DFT results

PBEsol gives monoclinic Ba2SnTe3 in C2/c, no. 15 (-0.75% biaxial strain in the (001) plane) a theoretical smallest direct gap of 1.653 eV.
rVV10 predicts that monoclinic C7H8Se in P21, no. 4 (at 0.5 GPa) has a theoretical smallest direct gap of 2.871 eV.
HSE06 gives HfS2 in Pca21 a theoretical smallest direct gap of 2.314 eV and a hole mass (harmonic mean over directions) of 0.367 m_e.
r2SCAN0 predicts that triclinic C14H10N4O4 in P-1, no. 2 (-1.6% uniaxial strain along [100]) has a theoretical smallest direct gap of 5.185 eV.
MN12-SX predicts that tetragonal GeSi5C6 in P-4m2, no. 115 (on the lattice of SnSi5C6) has a theoretical smallest direct gap of 2.427 eV.
r2SCAN-L gives orthorhombic ordered In0.5Ga0.25Al0.25N in Amm2, no. 38 a theoretical smallest direct gap of 0.811 eV.
PBEsol predicts that Ca3YNP2 in Immm has a theoretical smallest direct gap of 0.747 eV.
TASK predicts that orthorhombic MgBeZn3Se5 in Imm2, no. 44 has a theoretical smallest direct gap of 3.471 eV.
HSE06 predicts that monoclinic ordered GeSe0.25Te0.75 in Pm, no. 6 (at 2 GPa) has a theoretical smallest direct gap of 0.549 eV.
mTASK predicts that triclinic C6H8B2O4 in P-1, no. 2 (+1.2% biaxial strain in the (010) plane) has a theoretical smallest direct gap of 4.500 eV.
PBEsol predicts that trigonal Ga2AlN3 in P3m1, no. 156 (+2% biaxial strain in the (0001) plane, other dimensions held) has a theoretical smallest direct gap of 2.196 eV. In the lab, Ga2AlN3 (alloy, P63mc) shows a band gap of 4.09 eV (film, photoluminescence peak).
r²SCAN predicts that rhombohedral ordered Mg0.4Zn0.6Se0.6Te0.4 in R3m, no. 160 (at 1 GPa) has a theoretical smallest direct gap of 1.004 eV.